Computed values

compound; space group; case; functional; remark; result; measured
Y2Sc3N5; C2/m, monoclinic; +1.6% [100] uniaxial strain; DFT (PBEsol); -; "cell length a 11.05 Å; b 3.262 Å; lattice parameter c 8.041 Å; density 5.055 g/cm^3; average nearest-neighbor distance 2.268 Å; min. N–1NN distance 2.250 Å"; -
In2GaTe2Se; Immm, orthorhombic; under an applied pressure of 3 GPa; r2SCAN+D4; -; calculated band-gap energy 0.00 eV; -
La2CdPb; Amm2, orthorhombic; -; WC; doubtful: the average over energy may be far from the value at the Fermi level itself, and can even change the other way; average DOS within approximately ±0.2 eV of the Fermi level 1.382 states/eV per atom; -
Zn4SSe2Te; P3m1; -; DFT-LDA; -; E_f -0.53 eV atom⁻¹; -
GaS; R-3m, rhombohedral; +1.2% equibiaxial strain in (0001); PBE+D3(BJ); -; me* 0.18 m₀; -
ZnCdTe2; P-4m2; +3.6% biaxial strain in the (001) plane; DFT-LDA; -; ε⊥ (normal to the (001) plane) -4.591 %; -
AgCuIn2Se4; C2, monoclinic; -; DFT (PBE); -; "cell length a 8.503 Å; b 12.02 Å; lattice parameter c 6.013 Å; density 5.478 g/cm^3; average nearest-neighbor distance 2.529 Å"; -
D0c Pt3Al; -; -; DFT-LDA; -; average DOS within approximately ±0.2 eV of the Fermi level 0.491 states/eV per atom; -
Ta2O5; Cmmm, orthorhombic; -; SevenNet-l3i5 (machine-learned potential); -; structural energy difference relative to the I4/mmm form -124.1 meV per atom; -
WMoN2; P3m1; -; SevenNet-0 (machine-learned potential); -; wavenumber of the lowest-lying optical phonon at the Brillouin zone centre (negative if imaginary) 35.20 cm^-1; -
LaNbO4; Cmmm, orthorhombic; under an applied pressure of 1.5 GPa; HSE06@PBE; -; calculated band-gap energy 3.91 eV; LaNbO4 (C2/c): optical gap = 4.35 eV (from a fit that allows for excitons, at an unstated temperature, by diffuse reflectance, on a powder)
CoPb; Pm-3m, cubic; -; PET-OMat-S (machine-learned potential); -; average volume per atom 18.2 Å³/atom; -
rock-salt MgS; -; -; DFT (PBE); -; calculated band-gap energy 2.75 eV; -
Na3As-type Na3Sb; -; +1.5% equibiaxial strain in (0001), other strain components zero; PET-OMAD-S (machine-learned potential); without LO-TO splitting; highest-frequency Γ mode without LO–TO splitting 194 cm^-1; -
BeZnSTe; Cm, monoclinic; +1.6% equibiaxial strain in (001), other strain components zero; DFT (PBEsol); doubtful; reciprocal of the direction-averaged inverse hole effective mass 0.314 m₀; -
NaLi7O4; P-43m; -; DFT (PBE); -; average volume per atom 9.1 Å³/atom; -
SnHgSeTe; R3m, rhombohedral; -; r2SCAN+rVV10+SOC; -; "average DOS within approximately ±0.2 eV of the Fermi level 0.408 states/eV per atom; ⟨vF⟩ 6.786 10⁵ m/s"; -
Fe2CoNi; P4/mmm, tetragonal; -; DFT-LDA; -; magnetic moment per atom 1.90 μB/atom; -
BaFe2Si2O8; P-3c1, trigonal; -; PBE+U; -; largest on-site spin moment 4.270 μ_B; -
Pb3Hf2TiO9; P4/mmm, tetragonal; under an applied pressure of 4 GPa; DFT (PBE); -; "cell length a 4.077 Å; lattice parameter c 12.13 Å; density 9.638 g/cm^3; average nearest-neighbor distance 2.170 Å; min. O–1NN distance 1.911 Å; largest O–ligand distance in the first coordination shell 2.090 Å"; -
Al4PAs2Sb; P3m1, trigonal; -; SevenNet-0 (machine-learned potential); without LO-TO splitting; highest-frequency Γ mode without LO–TO splitting 411 cm^-1; -
InVTe3; P3m1, trigonal; -2% equibiaxial strain in (0001); PBE+D3(BJ); -; "cell length a 4.028 Å; lattice parameter c 10.17 Å; density 6.375 g/cm^3; average nearest-neighbor distance 2.755 Å; min. Te–1NN distance 2.734 Å; largest Te–ligand distance in the first coordination shell 2.784 Å"; -
CdZnS2; P-4m2, tetragonal; at the lattice parameters of CdZnSe2; HSE06@PBE; -; calculated band-gap energy 1.83 eV; -
CuAuTe; Cmcm, orthorhombic; -; DFT (PBE); -; wavenumber of the lowest-lying optical phonon at the Brillouin zone centre (negative if imaginary) 13.08 cm^-1; -
HfMoC2; R-3m, rhombohedral; -; r2SCAN meta-GGA; -; "average DOS within approximately ±0.2 eV of the Fermi level 0.297 states/eV per atom; ⟨vF⟩ 5.368 10⁵ m/s"; -
Sc2InN3; Immm, orthorhombic; [100]–[010] shear strain: +6.75%; DFT-LDA; without LO-TO splitting; highest-frequency Γ mode without LO–TO splitting 562 cm^-1; -
Bi3SbSe6; -; 2D slab; PBE+D3(BJ); doubtful; valence band maximum below the vacuum level 5.77 eV; -
K4AlTaCl12; R-3m, rhombohedral; -; MACE-MPA-0 (machine-learned potential); doubtful: it relaxed to a cell whose proportions differ from the given one's by over 8%; average volume per atom 30.9 Å³/atom; -
MgLaYO4; I4mm; at 6 GPa; DFT (PBEsol); -; average volume per atom 12.1 Å³/atom; -
TiO2; Fd-3m, cubic; +1.2% equibiaxial strain in (001); GFN1-xTB (tight binding); -; average volume per atom 21.3 Å³/atom; unstrained TiO2 (P42/mnm): volume = 10.41 Å³/atom (diffraction)
SnSiO4; C2, monoclinic; -2.4% equibiaxial strain in (010); mBJ; -; me* 0.90 m₀; -
MgZn3Te4; Cm, monoclinic; -; HSE06@PBE; -; calculated band-gap energy 1.97 eV; MgZn3Te4 (alloy, F-43m): band gap = 2.4 eV (UV-vis-NIR transmittance)